{"formula": "Hf4O4S3Te", "sg": "I4mm", "xc": "SevenNet-0+D3(BJ) (machine-learned potential)", "average volume per atom [Å^3/atom]": 16}
{"formula": "C3H8ClNO4", "sg": "P21/c", "experiment": "volume 9.71 Å³/atom (293 K, diffraction)", "xc": "r²SCAN+D3(BJ)-ATM", "average volume per atom [Å^3/atom]": 9}
{"formula": "BaSBr", "sg": "C2/m", "xc": "PBEsol", "remark": "without LO-TO splitting", "top zone-centre optical mode [cm^-1]": 465}
{"formula": "Cd2Hg3Te6Zn", "sg": "Cm", "case": "at 4 GPa", "xc": "Stillinger-Weber (force field)", "average volume per atom [Å^3/atom]": 30}
{"formula": "MgCeRu2P2", "sg": "P-3m1", "xc": "RPA@r²SCAN", "formation energy from the elements [eV/atom]": -0.7}
{"formula": "Ta2MnPd9", "sg": "I4/mmm", "case": "+2.4% uniaxial strain along [100]", "xc": "PBEsol", "remark": "not the ground state", "average volume per atom [Å^3/atom]": 15}
{"formula": "Cl3FeRb", "sg": "Pm-3m", "xc": "PBEsol", "cell parameter a [Å]": 4.856, "mass density [g cm⁻³]": 3.591, "avg. NN distance rNN [Å]": 2.629, "shortest bond length from Rb to its first coordination sphere [Å]": 3.434, "d_max from Rb to its first coordination shell [Å]": 3.434}
{"formula": "Sc4Pt3In", "sg": "R-3m", "xc": "HSE06", "density of electronic states g(E) within roughly 0.2 eV on either side of the Fermi level [states/eV per atom]": 0.455}
{"formula": "ClHSTi", "sg": "R3m", "xc": "HSE06+D3(BJ)", "conduction-band effective mass [mₑ]": 1.34}
{"formula": "Ge2Rh2U", "sg": "I4/mmm", "case": "+2.4% uniaxial strain along [100]", "xc": "MACE-MPA-0 (machine-learned potential)", "energy relative to the unstrained structure [meV per atom]": 4.201, "σ_uniaxial (tensile > 0) [GPa]": 3.178}
{"formula": "Pb4Se3Te", "sg": "P4mm", "xc": "LDA", "remark": "doubtful: the gap is so narrow that the bands may be inverted", "conduction-band effective mass [mₑ]": 0.20}
{"formula": "AlB2Ga2N5", "sg": "Imm2", "case": "+3.6% shear strain between [010] and [001]", "xc": "PBEsol", "theoretical Eg^dir [eV]": 2.843}